Task: estimate the PBEsol result for Br6CdGeLi2 (R3, rhombohedral).
Answer: elastic stiffness c13 21.23 GPa, elastic stiffness c33 46.20 GPa, elastic stiffness c44 13.17 GPa, Poisson's ratio νH in the Hill approximation 0.316, longitudinal sound velocity vl (polycrystalline) 3.164 km/s and S-wave velocity of the polycrystalline material 1.640 km/s

Q: What does PBEsol give for ZnBr3 (C2)?
A: The S-wave velocity of the polycrystalline material is 1.014 km/s and the Debye temperature derived from elastic moduli is 104.1 K.

Q: What does WC give for Si5Sn (I-4m2, tetragonal) (+1.5% uniaxial strain along [001])?
A: The elastic strain energy is 1.595 meV/atom and the uniaxial stress (+ tensile, − compressive) is 1.524 GPa.

Q: What does OFR2 give for GaRhTi (P63/mmc, hexagonal)?
A: The electronic density of states near the Fermi level (within about 0.2 eV) is 0.573 states/eV per atom.

Q: What does MACE-MPA-0 (machine-learned potential) give for GePd3Sr2 (R-3m, rhombohedral)?
A: The average volume per atom is 20.6 Å³ per atom.

Q: What does HISS give for AlCaNi3Zn (P2/m, monoclinic)?
A: The Debye temperature derived from elastic moduli is 408.0 K.

Q: What does N12-SX give for In2N4ScY (C2/m, monoclinic)?
A: The computed smallest direct gap is 3.111 eV.

Task: estimate the PET-OMAD-S (machine-learned potential) result for AlInPSb (Pmm2, orthorhombic).
Answer: softest optical mode frequency at q = 0 (negative if unstable) 31.37 cm-1

Task: estimate the SCAN0 result for Ba3Cl3P (Pm-3m, cubic) (on the lattice of Sr3PCl3).
Answer: computed smallest direct gap 1.936 eV

Q: What does PET-OMAD-S (machine-learned potential) give for AlCu2GaO4 (Pmma, orthorhombic)?
A: The bulk modulus K is 170 GPa.

Task: estimate the HSE06 result for Al4GeHfO10 (Amm2) (at 5 GPa).
Answer: average volume per atom 10.2 Å³ per atom

Task: estimate the HSE06 result for Bi5Ga2SbSn2Zn2 (C2, monoclinic).
Answer: average volume per atom 33.4 Å³ per atom

Task: estimate the HSE06 result for Tl3TeBr (C2/m) (-1.5% biaxial strain in the (100) plane).
Answer: cell parameter a 12.80 angstrom, length of lattice vector b 4.542 angstrom, unit cell dimension c 13.33 angstrom, theoretical density 7.192 g/cc, ⟨dNN⟩ 3.222 angstrom and minimum first-shell coordination distance d_min of Tl 3.169 angstrom

Task: estimate the LDA result for half-Heusler NiSbY (-3.6% biaxial strain in the (001) plane).
Answer: average volume per atom 18.9 Å³ per atom
Experiment gives unstrained NiSbY (F-43m) a volume of 20.96 Å³/atom (diffraction).

Q: What does PET-OMat-S (machine-learned potential) give for CHfMo (Fmmm, orthorhombic)?
A: The average volume per atom is 13.1 Å³ per atom.

Q: What does LDA give for AlPS4 (I-4, tetragonal) (+0.5% biaxial strain in the (001) plane)?
A: The average volume per atom is 20.9 Å³ per atom.
Experiment gives unstrained AlPS4 (P222) a volume of 23.99 Å³/atom (diffraction).

Task: estimate the r2SCAN result for α-B (at 2.5 GPa).
Answer: volumetric strain -1.138 %

Task: estimate the rev-vdW-DF2 result for Cu2Sb-type MnAlGe (P4/nmm).
Answer: net spin moment 0.59 μB per atom
In experiments on it, the saturation moment per atom is 0.567 μB (Cu2Sb type, spontaneous moment).

Q: What does PET-OMat-S (machine-learned potential) give for CaMgLi (I4mm)?
A: The average volume per atom is 27.5 Å³ per atom.

Q: What does PBEsol give for IrLi3O4 (Cmmm, orthorhombic) (remark: not the ground state)?
A: The formation energy per atom is -1.53 eV per atom.

Task: estimate the PET-OMAD-S (machine-learned potential) result for AlAsIn2P2 (I-4m2, tetragonal).
Answer: formation energy per atom -0.30 eV per atom

Task: estimate the PBEsol result for Ca3Hf2ZrBi6 (C2/m).
Answer: computed electronic band gap 0.00 eV

Q: What does SevenNet-l3i5+D3(BJ) (machine-learned potential) give for CdHgMg2Te4 (P3m1, trigonal) (+1% biaxial strain in the (0001) plane)?
A: The average volume per atom is 34.5 Å³ per atom.

Task: estimate the HSE06 result for AgCuLa2Si2 (P-6m2, hexagonal).
Answer: bulk modulus K 81 GPa

Q: What does rev-vdW-DF2 give for B2 YZn (Pm-3m)?
A: The average volume per atom is 22.6 Å³ per atom.
In experiments on it, the volume is 22.90 Å³/atom (diffraction).

Q: What does WC give for TiMoSi4 (P4/mmm)?
A: The formation energy per atom is -0.52 eV per atom.

Task: estimate the PBEsol result for AlCa2O6Ta (Fm-3m, cubic).
Answer: softest optical mode frequency at q = 0 (negative if unstable) -198.4 cm-1, mean electronic dielectric constant ε∞ 4.417, n_avg (long-wavelength limit, mean over directions) 2.102 and double refraction (ne − no) 0.000

Q: What does PBEsol give for Au2Ni3Y (P6/mmm, hexagonal)?
A: The elastic stiffness c33 is 312.1 GPa, the elastic stiffness c44 is 58.45 GPa, the Poisson's ratio νH in the Hill approximation is 0.315, the longitudinal sound velocity vl (polycrystalline) is 4.625 km/s, the S-wave velocity of the polycrystalline material is 2.405 km/s and the Debye temperature derived from elastic moduli is 320.4 K.

Task: estimate the PET-OMAD-S (machine-learned potential) result for SnSi4C5 (Imm2).
Answer: formation energy per atom -0.01 eV per atom

Q: What does PET-OMat-S+D3(BJ) (machine-learned potential) give for t-O2Zr?
A: The κl,avg (300 K) is 5.007 W/m·K, the in-plane (⊥ c) lattice thermal conductivity at 300 K is 5.364 W/m·K, the c-axis phonon thermal conductivity κph at T = 300 K is 4.292 W/m·K and the Tr(κL)/3 at 300 K with zero isotopic mass variance is 5.024 W/m·K.
When it is measured, the thermal conductivity is 2.5 W/(m K) (tetragonal, ceramic, 293 K, Y2O3-stabilised (Y-TZP)) and the thermal conductivity is 3 W/(m K) (tetragonal (Y-TZP), ceramic, yttria-stabilised).

Task: estimate the PBEsol result for GaIn2N5Y2 (R-3m, rhombohedral) (on the lattice of Sc2In2GaN5).
Answer: static dielectric constant κ 27.9

Q: What does PET-OMAD-S (machine-learned potential) give for GaGeSb (P-3m1, trigonal)?
A: The formation energy per atom is -0.01 eV per atom.